First-principles data

* sodium yttrium cobalt oxide NaYCo₄O₈ (F-43m, #216), neutral Y antisite on the Co site (Y_Co), 28-atom supercell: rSCAN (remark: doubtful: a reported test of magnetic order or of stability may not show what is said of it) computed electronic gap between occupied and empty levels 0.635 eV
* V-Mn-Ir compound VMnIr₂ (P4/mmm, #123): r2SCAN (remark: doubtful) unit-cell edge length a 3.865 Å, c lattice constant 3.637 Å
* B₃GaN₃P (P3m1, #156), (11-20) surface, 4.3 Å thick film: rev-vdW-DF2 ionisation energy 5.30 eV
* Ca3Pt4Ga2 (C2/m): r2SCAN shortest interatomic distance 2.498 Å
* Co-Cu-Al compound CoCu₂Al (C2/m, #12), (0 1 0) surface, 8.1 Å thick film: r²SCAN+rVV10 net spin moment 0.33 μB/atom
* SrCa4Mg, (110) film, about 8 Å thick (on the ordered crystal's own axes), with Cd for the outermost Ca: r2SCAN mean density of states in a window of roughly ±0.2 eV centred on E_F 0.780 states/eV per atom
* TaMo3 (P4/mmm), Pb substituting for Mo (site 1 of 4), 1 in 24: PBEsol mean density of states in a window of roughly ±0.4 eV centred on E_F 0.576 states/eV per atom
* CrAuF6 (R-3): HISS (remark: doubtful) computed maximum gap around the Fermi energy 3.844 eV
* Ta-Ir-Co compound TaIrCo₄ (F-43m, #216): r2SCAN unit-cell edge length a 6.662 Å
* Br₂Cl₂Cs₂Pb (I4/mmm, #139), (1 0 0) surface, 8.4 Å thick film: r²SCAN+SOC electron affinity 3.06 eV
* ZrW2Cr3N6 (P312): PBEsol+DMFT computed electronic band gap 0.00 eV
* tungsten molybdenum chromium nitride WMo₂CrN₄ (P-6m2, #187), (11-20) surface, 7.0 Å thick film: HSE06 mean density of states in a window of roughly ±0.2 eV centred on E_F 0.251 states/eV per atom
* CdPb₂SSe₂ (Imm2, #44): HSE06 (remark: doubtful) effective mass of electrons 0.18 m0
* ordered In₀.₈Al₀.₂P₀.₈Sb₀.₂ (Imm2, #44), (1 0 0) surface, 8.4 Å thick film: r2SCAN electron affinity 3.89 eV
* Hf-Ti-In compound Hf₂Ti₄In₃ (C2/m, #12), neutral In antisite on the Ti site (In_Ti) (next to 2 Hf, 4 In and 6 Ti), 27-atom supercell, referenced to the pure elements: r2SCAN E_f -0.11 eV
* Cs3Bi2Cl9 (P321), (0001) surface, 9.4 Å film: HSE06 computed electronic band gap 4.07 eV [experiment: bulk Cs3Bi2Cl9 (Pnma): optical gap = 3.02 eV (UV-vis absorption)]
* cobalt phosphoselenide (P2₁/c, #14), (1 0 0) surface, 11.1 Å thick film: r2SCAN average nearest-neighbor distance ⟨d_NN⟩ 2.229 Å, separation of the film's two opposite outermost atomic planes 9.394 Å, shortest interatomic distance 2.126 Å
* Pd-Au-Zn compound Pd₅Au₂Zn₂ (C2/m, #12), neutral Zn vacancy defect (Vac_Zn), 36-atom supercell: PBEsol mean density of states in a window of roughly ±0.4 eV centred on E_F 0.608 states/eV per atom
* scandium copper germanide Sc₂Cu₆Ge (C2/m, #12): r2SCAN mean density of states in a window of roughly ±0.4 eV centred on E_F 0.497 states/eV per atom
* Al₃Ga₃P₅Sb (P3m1, #156): r2SCAN unit-cell edge length a 3.931 Å, c lattice constant 19.47 Å
* Ti-Mn-Fe-Al compound TiMnFeAl (F-43m, #216), Al-site Cd (Cd_Al), sublattice concentration 1/8: r2SCAN (remark: doubtful) unit-cell edge length a 6.072 Å, average bond length at the dopant site (8 nearest neighbors) 2.691 Å, change in average atomic volume 1.777 %
* potassium sodium chromium fluoride K₂NaCrF₆ (Fm-3m, #225): PBEsol+DMFT largest persistent d-electron local moment in the paramagnet 2.925 μ_B, max. d-shell μ_inst 3.009 μ_B
* ordered MgNi₅As₁.₅P₀.₅ (C2, #5): r2SCAN density 7.174 g/cm³, average nearest-neighbor distance ⟨d_NN⟩ 2.298 Å, unit-cell edge length a 7.449 Å, cell length b 8.960 Å, c lattice constant 7.008 Å, lattice parameter β (conventional cell) 118.1 deg
* PuNTe (P4/nmm), Sb substituting for Te, 25% Sb: rVV10 (remark: doubtful) c lattice constant 7.692 Å
* WFePt2 (I4/mmm): MACE-MPA-0 (machine-learned potential) VRH shear modulus G 140.0 GPa, VRH-averaged elastic modulus E 360.6 GPa, elastic modulus C11 410.8 GPa, elastic modulus C12 238.3 GPa, elastic modulus C13 191.8 GPa, elastic modulus C33 483.3 GPa
* potassium chromium hydride K₃CrH₆ (Fm-3m, #225), neutral Cr interstitial (Crᵢ), 40-atom supercell: HSE06 computed electronic gap between occupied and empty levels 0.890 eV, net spin magnetization integrated over the cell 18 μ_B, maximum spin magnetic moment on a single atom 3.184 μ_B
* GeSi2 (I41/amd), (110) surface, 6.9 Å film, hydrogen-capped: HISS computed electronic band gap 2.67 eV
* RuB (I41md), (110) surface, 7.0 Å film: HSE06 (remark: doubtful: it includes the strain energy of another functional's geometry) surface formation energy 2.94 J m⁻²
* ordered In₀.₈Ga₀.₂As₀.₂Sb₀.₈ (I-4m2, #119): PBEsol (remark: without LO-TO splitting) ω_max(Γ) 206 cm⁻¹
* Sc-Zr-Zn compound ScZrZn₂ (Fm-3m, #225): TM mean density of states in a window of roughly ±0.4 eV centred on E_F 0.808 states/eV per atom
* silver cadmium tin sulfide Ag₂CdSnS₄ (Pm, #6): r2SCAN unit-cell edge length a 6.783 Å, cell length b 4.024 Å, c lattice constant 7.276 Å
* Mo2Pd3 (I4/mmm), (110) surface, 7.7 Å film: PBEsol workfunction 4.71 eV